Calculated properties

Formula & Space group & System & Method & Remark & Result & experiment \\
\hline
Nb2WVS8 & Pmm2 & neutral V-on-Nb antisite (site 2 of 2), 24-atom cell & rVV10 & - & N(E) within ~0.4 eV of E_F 0.521 states/eV per atom; spin polarization near E_F -8.99 %; total spin magnetic moment of the cell 3.4 Bohr magnetons; largest atomic spin magnetic moment 1.086 Bohr magnetons & - \\
Zr6SnBi2 & P-62m & (10-10) surface, 13.3 Å film & GGA-PBEsol & - & surface formation energy 1.5 J/m2 & - \\
CaRh6Ge3Sb & P-6m2 & neutral B interstitial, 33-atom cell, from the pure elements & PET-OMat-S (machine-learned potential) & - & ΔE_f 1.1 eV & - \\
rhombohedral Ga4Al2P3Sb2As & R3 & - & r²SCAN & - & theoretical VBM–CBM gap 0.8 eV & - \\
cubic HfIr2Zn & Fm-3m & neutral missing zinc atom, 32-atom cell, from the pure elements & LDA+SOC & doubtful: it includes the strain energy of another functional's geometry & ΔE_f 2.7 eV & - \\
Pd8AgGa2 & C2/m & (110) surface, 11.4 Å film & GGA-PBEsol & - & surface formation energy 1.8 J/m2 & - \\
orthorhombic PuWC2 & Pnma & - & GGA-PBEsol & doubtful: differences from other cells or methods may come from unequal k-meshes, smearings or other settings & largest atomic spin magnetic moment 3.585 Bohr magnetons & - \\
Mg2HgZn2Te5 & Imm2 & (100) surface, 4.4 Å film & PET-MAD-S 1.6 (machine-learned potential) & - & surface formation energy 0.3 J/m2 & - \\
AlB2-type CrB2 & P6/mmm & - & GGA-PBEsol & - & N(E) within ~0.4 eV of E_F 0.749 states/eV per atom; spin polarization near E_F 44.25 %; largest atomic spin magnetic moment 0.631 Bohr magnetons & ordered moment = 0.5 μB (hexagonal C32 (AlB2-type), single crystal, for Cr, neutron scattering) \\
tetragonal La2Ni2Sn & P4/mbm & (100) surface plane, 3.7 Å film & r²SCAN & - & surface formation energy 1.1 J/m2 & - \\
Rh6CuAl5 & Cmmm & (010) surface, 6.3 Å film & r2SCAN+D3(BJ)-ATM & - & E_vac − E_F 4.9 eV & - \\
triclinic Bi4V2O11 & P-1 & neutral oxygen interstitial, 34-atom cell, from the pure elements & optB88-vdW & doubtful: it includes the strain energy of another functional's geometry & ΔE_f 0.0 eV & - \\
cubic Hf3N4 & I-43d & rhodium atom occupying a hafnium lattice site, 1 in 12 & r²SCAN & - & a-axis lattice constant 6.757 Å; volume change per atom 2.013 % & - \\
trigonal Ca6Sb5P & P31m & - & r²SCAN & - & volumetric mass density 3.899 g/cm³; average nearest-neighbour interatomic distance 2.986 Å; a-axis lattice constant 8.320 Å; c-axis length 6.254 Å; mean nearest-neighbour (NN) separation for phosphorus 2.649 Å; mean nearest-neighbour (NN) separation for antimony 2.920 Å & - \\
rhombohedral La8Ge3AsTe4 & R-3m & chlorine atom occupying a tellurium lattice site (site 2 of 2), 1 in 8 & r²SCAN & - & a-axis lattice constant 8.953 Å; c-axis length 22.39 Å; average distance from the dopant site to its 6 nearest neighbors 3.308 Å; volume change per atom -1.075 % & - \\
Ti8Nb & I4/mmm & - & r²SCAN & - & a-axis lattice constant 8.771 Å; c-axis length 4.076 Å; volumetric mass density 5.040 g/cm³; average nearest-neighbour interatomic distance 2.876 Å; separation of the closest pair of atoms 2.863 Å & - \\